{"compound": "MgZnSSe", "space_group": "R3m", "system": "+3% (10-10) biaxial strain", "method": "DFT-LDA", "average volume per atom [Å³/atom]": 22.8}
{"compound": "RbKNaSb", "space_group": "P6_3mc", "method": "DFT-LDA", "hole conductivity effective mass (directional harmonic mean) [m0]": 0.669, "isotropic shear modulus μ (Hill approximation) [GPa]": 10.39, "E_Hill [GPa]": 25.98, "c11 [GPa]": 33.92, "c12 [GPa]": 11.00}
{"compound": "Hf8CN", "space_group": "Fm-3m", "method": "hybrid DFT (HSE06)", "minimum optical phonon frequency ω_min at the Γ point (imaginary modes negative) [cm-1]": -40.71}
{"compound": "Nb2RuAg", "space_group": "P4/mmm", "system": "in the unit cell of Nb2RuNi", "method": "hybrid DFT (HSE06)", "remark": "without LO-TO splitting", "ω_max(Γ) [cm-1]": 289}
{"compound": "MgCdZn3S5", "space_group": "R3m", "method": "DFT (r2SCAN)", "remark": "without LO-TO splitting", "ω_max(Γ) [cm-1]": 395}
{"compound": "MgZn3Te4", "space_group": "P-43m", "method": "hybrid DFT (HSE06)", "calculated electronic band gap [eV]": 2.33, "measured": "MgZn3Te4 (alloy, F-43m): band gap 2.4 eV (UV-vis-NIR transmittance)"}
{"compound": "Nb4Rh4Bi3Sb", "space_group": "P-43m", "method": "DFT (PBEsol)", "mixing enthalpy with respect to F-43m NbRhSb and F-43m NbRhBi [meV atom⁻¹]": -2.778, "Poisson's ratio (Hill)": 0.389, "longitudinal sound speed in the polycrystalline material [km/s]": 4.359, "transverse sound velocity vt of the polycrystalline aggregate [km/s]": 1.857, "Debye temperature ΘD from the average sound velocity [K]": 229.4}
{"compound": "ZnTeO4", "space_group": "P2/c", "method": "hybrid DFT (HSE06)", "lattice parameter a [Å]": 4.721, "b [Å]": 5.676, "lattice constant c [Å]": 5.037, "density ρ [g/cm3]": 6.344, "mean NN distance [Å]": 1.907, "lattice angle β of the conventional cell [degrees]": 94.67}